Formula & Symmetry & System & Functional & Remark & Result & measured \\
\hline
Hf2MoIn & P4/mmm & - & r²SCAN-L & - & volume 20.0 Å³ per atom & - \\
LiSr$_{2}$AgAs$_{2}$ & P-6m2, No. 187 & - & HSEsol & - & calculated smallest direct gap 0.885 eV & - \\
CaCu2SiO4 & I-42m & - & HSE06 hybrid DFT & doubtful: it relaxed to a cell whose proportions differ from the given one's by over 8% & lowest optical phonon at the zone centre (negative if imaginary) 67.09 cm⁻¹ & - \\
Ta$_{2}$Se & P4/nmm, No. 129 & +0.8% uniaxial strain along [100] & r²SCAN-L & - & calculated band gap 0.00 eV & unstrained Ta2Se (P4/nmm): band gap = 0 eV (a metal, no gap) \\
TiCuZnIn & Pmmm, No. 47 & - & PET-OMAD-S (machine-learned potential) & - & bulk modulus 110 GPa & - \\
Zr$_{2}$TiSnS$_{6}$Se$_{2}$ & Cm, No. 8 & - & HSE06+D3(BJ) & doubtful & calculated band gap 0.39 eV & - \\
Ga$_{5}$P$_{4}$Sb & Imm2, No. 44 & -0.5% biaxial strain in the (100) plane & HSE06 hybrid DFT & - & lowest optical phonon at the zone centre (negative if imaginary) 64.11 cm⁻¹ & - \\
Sc$_{2}$Zr$_{2}$FeRuCo$_{2}$ & I4mm, No. 107 & - & HSE06 hybrid DFT & - & volume 15.8 Å³ per atom & - \\